Calculated properties

HSE06+D3(BJ) gives Ga7AlS8 (space group P3m1) (ε_[11-20] = -1%, uniaxial) a calculated band gap of 2.00 eV.

CAM-B3LYP predicts that Mg3HgO4 (space group P-6m2) has a calculated band gap of 4.06 eV.

In the lab, unstrained MgSiN2 (Pna21) shows a band gap of 5.6 eV (X-ray emission and absorption). DD-RSH-CAM predicts that chalcopyrite MgSiN2 (+3% equibiaxial strain in (001)) has a calculated band gap of 5.83 eV.

r²SCAN gives ScIn2AlN4 (space group Amm2) (pressurized to 10 GPa) a calculated band gap of 1.87 eV.

Experimentally, Ba2BiTaO6 (R-3) has a band gap of 3.2 eV (film, 40 nm, optical absorption). AM05 predicts that Ba2BiTaO6 (space group R-3) has a calculated band gap of 2.52 eV.

r²SCAN gives GdSnO (space group P4/nmm) a calculated band gap of 0.00 eV.

rMGGAC gives CsRbGeBr4 (space group I4mm) (-1% biaxial strain in the (110) plane) a calculated band gap of 1.63 eV.

r²SCAN predicts that SrZn2Al2 (space group I4/mmm) has a calculated band gap of 0.00 eV.

r²SCAN predicts that BaMgH2O2At2 (space group Cm) has a calculated band gap of 2.92 eV.

TASK predicts that Cd3MgSTe3 (space group P3m1) has a calculated band gap of 1.83 eV.

HSE06 gives Mg2LiNi (space group P4/mmm) (using the Mg2PdNi cell parameters) a calculated band gap of 0.00 eV.

Experiment gives unstrained ZnSe (wurtzite, P63mc) a band gap of 2.8 eV (0 K, direct). WC gives hexagonal ZnSe (-3% equibiaxial strain in (10-10)) a calculated band gap of 1.43 eV.

MGGAC predicts that B3GaP4 (space group P3m1) has a calculated band gap of 0.33 eV.

optB88-vdW predicts that HgAlTeI (space group P3m1) has a calculated band gap of 1.83 eV.

In the lab, HgS (hexagonal, P3121) shows a band gap of 2.0 eV (300 K). CAM-B3LYP gives wurtzite HgS a calculated band gap of 2.92 eV.

In experiments on WSSe (P3m1), the optical gap is 1.9 eV (film, 1 layer, 0 K, photoluminescence). HSE06+D3(BJ) gives WSSe (space group P-3m1) (-2.4% biaxial strain in the (0001) plane) a calculated band gap of 1.45 eV.

r2SCAN-L gives MgZrCu4 (space group F-43m) a calculated band gap of 0.00 eV.

N12 gives Ge3S4Te2 (space group P-3m1) a calculated band gap of 0.00 eV.

vdW-DF-cx predicts that RuPd2NiGe2 (space group P-4m2) has a calculated band gap of 0.00 eV.

HSEsol gives InAl3N4 (space group P3m1) a calculated band gap of 2.53 eV.

BEEF-vdW gives MgSiPBi (space group I212121) a calculated band gap of 0.28 eV.

r2SCANh predicts that Al2B3P4Sb (space group R3m) has a calculated band gap of 1.16 eV.

HISS gives trigonal AgC2N3 (space group P3121) (sheared by +6.75% between the [0001] and [11-20] axes) a calculated band gap of 4.92 eV.

HSEsol gives Rh2NiAl (space group P4/mmm) a calculated band gap of 0.00 eV.